When monoclinic Co1 Cr2 Se4 in C2/m is calculated with DFT-r2SCAN, the highest mode slope is 3.8 cm-1/GPa, the highest mode Gruneisen parameter is 0.88, the least Gruneisen parameter of modes from 50 cm-1 is 0.3 and the bulk modulus is 67 GPa.

When monoclinic K2 Li1 O4 V1 in C2/m is calculated with DFT-r2SCAN, the highest mode slope is 5.7 cm-1/GPa, the highest mode Gruneisen parameter is 0.26 and the bulk modulus is 40 GPa.

We ran DFT-r2SCAN on NaHSeO4 in P21/c and found that its highest mode slope is -37.6 cm-1/GPa, its highest mode Gruneisen parameter is -0.34, its least Gruneisen parameter of modes from 50 cm-1 is -0.39 and its bulk modulus is 28 GPa.

When orthorhombic Ba6 F26 Mg7 in Immm is calculated with DFT-r2SCAN, the highest mode slope is 5.2 cm-1/GPa, the highest mode Gruneisen parameter is 0.68, the least Gruneisen parameter of modes from 50 cm-1 is 0.51 and the bulk modulus is 72 GPa.

When hexagonal Au1 B1 Ni3 Y1 in P6/mmm is calculated with DFT-r2SCAN, the highest mode slope is 5.1 cm-1/GPa, the highest mode Gruneisen parameter is 1.30, the least Gruneisen parameter of modes from 50 cm-1 is 0.3 and the bulk modulus is 163 GPa.

When orthorhombic Bi4 S3 Se3 in Pmc21 is calculated with r²SCAN+rVV10, the highest mode slope is 2.1 cm-1/GPa, the highest mode Gruneisen parameter is 0.25, the least Gruneisen parameter of modes from 50 cm-1 is -0.3 and the bulk modulus is 33 GPa.

When B20 PtAl in P213 is calculated with DFT-r2SCAN, the highest mode slope is 3.5 cm-1/GPa, the highest mode Gruneisen parameter is 2.08, the least Gruneisen parameter of modes from 50 cm-1 is 1.6 and the bulk modulus is 203 GPa.

We ran DFT-r2SCAN on hexagonal S2 Sc1 Tl1 in P63/mmc and found that its highest mode slope is 5.7 cm-1/GPa, its highest mode Gruneisen parameter is 0.86, its least Gruneisen parameter of modes from 50 cm-1 is 0.86 and its bulk modulus is 56 GPa.

When tetragonal Ga5 Ni1 in I4/mcm is calculated with DFT-r2SCAN, the highest mode slope is 4.6 cm-1/GPa, the highest mode Gruneisen parameter is 1.51, the least Gruneisen parameter of modes from 50 cm-1 is 1.2 and the bulk modulus is 89 GPa.

When L21 Co2NbGa is calculated with DFT-r2SCAN, the highest mode slope is 2.0 cm-1/GPa, the highest mode Gruneisen parameter is 1.80, the least Gruneisen parameter of modes from 50 cm-1 is 1.8 and the bulk modulus is 205 GPa.

When ZnAu2F8 in P21/c is calculated with DFT-r2SCAN, the highest mode slope is 3.5 cm-1/GPa, the highest mode Gruneisen parameter is 0.13, the least Gruneisen parameter of modes from 50 cm-1 is -0.2 and the bulk modulus is 24 GPa.

In experiments on AgF (Fm-3m), the bulk modulus is 61 GPa (6-coordinated). We ran DFT-r2SCAN on rock-salt AgF and found that its highest mode slope is 7.9 cm-1/GPa, its highest mode Gruneisen parameter is 3.06, its least Gruneisen parameter of modes from 50 cm-1 is 3.06 and its bulk modulus is 75 GPa.

We ran DFT-r2SCAN on monoclinic Ba2 Bi1 O6 Ta1 in C2/m and found that its highest mode slope is 6.2 cm-1/GPa, its highest mode Gruneisen parameter is 1.09, its least Gruneisen parameter of modes from 50 cm-1 is -0.03 and its bulk modulus is 136 GPa.

We ran DFT-r2SCAN on T2-MgAl2C2 and found that its highest mode slope is 5.3 cm-1/GPa, its highest mode Gruneisen parameter is 1.12, its least Gruneisen parameter of modes from 50 cm-1 is 0.68 and its bulk modulus is 140 GPa.

Experiment gives LaRu4P12 (Im-3) a bulk modulus of 172 GPa (powder, high-pressure synchrotron XRD). We ran DFT-r2SCAN on filled skutterudite LaRu4P12 and found that its highest mode slope is 4.9 cm-1/GPa, its highest mode Gruneisen parameter is 1.98, its least Gruneisen parameter of modes from 50 cm-1 is 0.36 and its bulk modulus is 173 GPa.

When monoclinic Cu2 Hg1 S1 Sn1 Te3 in Cm is calculated with r²SCAN+rVV10, the highest mode slope is 8.0 cm-1/GPa, the highest mode Gruneisen parameter is 1.50, the least Gruneisen parameter of modes from 50 cm-1 is -0.6 and the bulk modulus is 56 GPa.

When Ba5Bi3F in I4/mcm is calculated with r²SCAN+rVV10, the highest mode slope is 11.4 cm-1/GPa, the highest mode Gruneisen parameter is 1.35, the least Gruneisen parameter of modes from 50 cm-1 is 0.2 and the bulk modulus is 28 GPa.

When orthorhombic SiS2 in Ibam is calculated with r²SCAN+rVV10, the highest mode slope is 4.5 cm-1/GPa, the highest mode Gruneisen parameter is 0.09, the least Gruneisen parameter of modes from 50 cm-1 is -0.2 and the bulk modulus is 12 GPa.

We ran DFT-r2SCAN on hexagonal N1 W2 in P63/mmc and found that its highest mode slope is 3.3 cm-1/GPa, its highest mode Gruneisen parameter is 2.12, its least Gruneisen parameter of modes from 50 cm-1 is 1.44 and its bulk modulus is 373 GPa.

When tetragonal Al2 Be1 N4 Si1 in I-42m is calculated with DFT-r2SCAN, the highest mode slope is 3.6 cm-1/GPa, the highest mode Gruneisen parameter is 0.97, the least Gruneisen parameter of modes from 50 cm-1 is 0.12 and the bulk modulus is 219 GPa.

When monoclinic Ba1 O5 Se2 in P21/c is calculated with DFT-r2SCAN, the highest mode slope is 5.3 cm-1/GPa, the highest mode Gruneisen parameter is 0.23, the least Gruneisen parameter of modes from 50 cm-1 is -0.05 and the bulk modulus is 38 GPa.

When yttrium aluminium monoclinic (Y4Al2O9) is calculated with DFT-r2SCAN, the highest mode slope is 5.5 cm-1/GPa, the highest mode Gruneisen parameter is 0.78, the least Gruneisen parameter of modes from 50 cm-1 is -1.4 and the bulk modulus is 129 GPa.

We ran DFT-r2SCAN on orthorhombic N1 Ti3 Zn1 in Cmcm and found that its highest mode slope is 4.4 cm-1/GPa, its highest mode Gruneisen parameter is 1.14, its least Gruneisen parameter of modes from 50 cm-1 is 0.9 and its bulk modulus is 158 GPa.

In experiments on Hf2SnC (P63/mmc), the bulk modulus is 169 GPa (211 MAX phase, hexagonal, powder, 300 K, high-pressure energy-dispersive XRD in DAC). When Hf2SnC MAX phase in P63/mmc is calculated with DFT-r2SCAN, the highest mode slope is 4.6 cm-1/GPa, the highest mode Gruneisen parameter is 1.16, the least Gruneisen parameter of modes from 50 cm-1 is 0.81 and the bulk modulus is 147 GPa.